DFT results

Crystal & Space group & System & Method & Remark & Result & experiment \\
\hline
spinel CdCr2Se4 & No. 227 & - & PBE+U & of the electrons alone, at long wavelengths & refractive index (RI) 3.45; optical anisotropy Δn 0.000 & refractive index 3.02 (spinel, 298 K) \\
Ag5IO6 & No. 167 & - & revPBE & - & cell volume per atom 14.9 A^3/atom & volume 13.63 Å³/atom (diffraction) \\
CsLu7Se11 & No. 64 & structure relaxed with r2SCAN+rVV10 & hybrid DFT (HSE06) & - & calculated band gap 2.24 eV & - \\
Na2In2GeSe6 & Cc & - & MS2 & - & ΔH_f -0.72 eV/atom & - \\
CaSnSiO5 & No. 15 & - & HSE06+D3 & - & unit-cell parameter a 6.631 Å; b 8.845 Å; unit-cell parameter c 7.112 Å; β 113.33 ° & a = 6.668 Å (X-ray diffraction, on the paper's own axes) \\
Cu2Sb-type Mn2Sb & - & - & DFT (PBEsol) & - & ΔH_f 0.11 eV/atom & formation enthalpy -7.8 kcal/mol, or -0.113 eV/atom (298 K) \\
TlAgSe2 & No. 162 & - & DFT (r2SCAN) & - & cell volume per atom 28.3 A^3/atom & volume 28.01 Å³/atom (diffraction) \\
chalcopyrite CdSiP2 & - & - & hybrid DFT (HSE06) & - & ΔH_f -0.27 eV/atom & formation enthalpy -108.8 kJ/mol, or -0.2819 eV/atom \\
Th3P4-type La3S4 & - & - & rev-vdW-DF2 & - & unit-cell parameter a 8.688 Å & a = 8.724 Å (single crystal, 300 K) \\
Pb4(BO3)2(SO4) & No. 14 & - & rev-vdW-DF2 & - & calculated band gap 2.95 eV & band gap 4.03 eV (monoclinic) \\
Ni3TeO6 & No. 146 & - & r2SCAN+rVV10 & - & ΔH_f -1.23 eV/atom & formation enthalpy -1265 kJ/mol (powder, 298 K, transpiration vapour pressure) \\
β-alumina (NaAl11O17) & - & - & DFT (PBE) & - & ΔH_f -2.92 eV/atom & - \\
zircon GdVO4 & - & - & vdW-DF3-opt2 & - & ΔH_f -3.20 eV/atom & - \\
tetragonal SrWO4 & - & structure from r2SCAN relaxation & r2SCAN with independent particles and HSE06's gap, where absorption reaches 1 per μm & - & calculated E_g^opt 6.23 eV & - \\
σ-Ta2Al & - & - & r2SCAN+rVV10 & - & cell volume per atom 16.8 A^3/atom & - \\
CdCl2-type NiCl2 & - & - & r2SCAN+U+rVV10 & - & unit-cell parameter a 3.467 Å; unit-cell parameter c 17.231 Å & a = 3.465, c = 17.304 Å (single crystal, single-crystal X-ray diffraction) \\